{"formula": "Y₂S₃", "sg": "P3̄m1, trigonal", "xc": "r²SCAN", "volume per atom [A^3/atom]": 24, "expt.": "Y2S3 (P21/m): volume = 23.57 Å³/atom (293 K, diffraction)"}
{"formula": "SrCuP", "sg": "P6̄m2, hexagonal", "xc": "LDA", "volume per atom [A^3/atom]": 19}
{"formula": "BeSnSb₂", "sg": "I4̄2d, tetragonal", "xc": "SCAN", "volume per atom [A^3/atom]": 28}
{"formula": "Pt2Cu", "sg": "I4/mmm", "xc": "TM", "volume per atom [A^3/atom]": 14}
{"formula": "HfGeO₄", "sg": "Cmmm, orthorhombic", "case": "20 GPa", "xc": "r²SCAN", "volume per atom [A^3/atom]": 10, "expt.": "HfGeO4 (I41/a) at ambient pressure: volume = 10.34 Å³/atom (diffraction)"}
{"formula": "In₃SbTe₂", "sg": "Immm, orthorhombic", "case": "0.5 GPa", "xc": "r²SCAN", "volume per atom [A^3/atom]": 29}
{"formula": "Ta₂WVC₄", "sg": "Cmmm, orthorhombic", "xc": "r²SCAN", "volume per atom [A^3/atom]": 10}
{"formula": "BaRuRhP₂", "sg": "I4̄m2, tetragonal", "xc": "HSE03", "volume per atom [A^3/atom]": 20}
{"formula": "Ca₂Pd₂Li", "sg": "Immm, orthorhombic", "xc": "MACE-MPA-0 (machine-learned potential)", "volume per atom [A^3/atom]": 22}
{"formula": "Be₂Mg₂OTe₃", "sg": "P4̄m2, tetragonal", "xc": "GGA-PBEsol", "volume per atom [A^3/atom]": 22}
{"formula": "MgZn₂O₃", "sg": "P3̄m1, trigonal", "xc": "GGA-PBEsol", "volume per atom [A^3/atom]": 10}
{"formula": "Cd₃ZnS₃Te", "sg": "Pm, monoclinic", "xc": "GGA-PBEsol", "volume per atom [A^3/atom]": 25}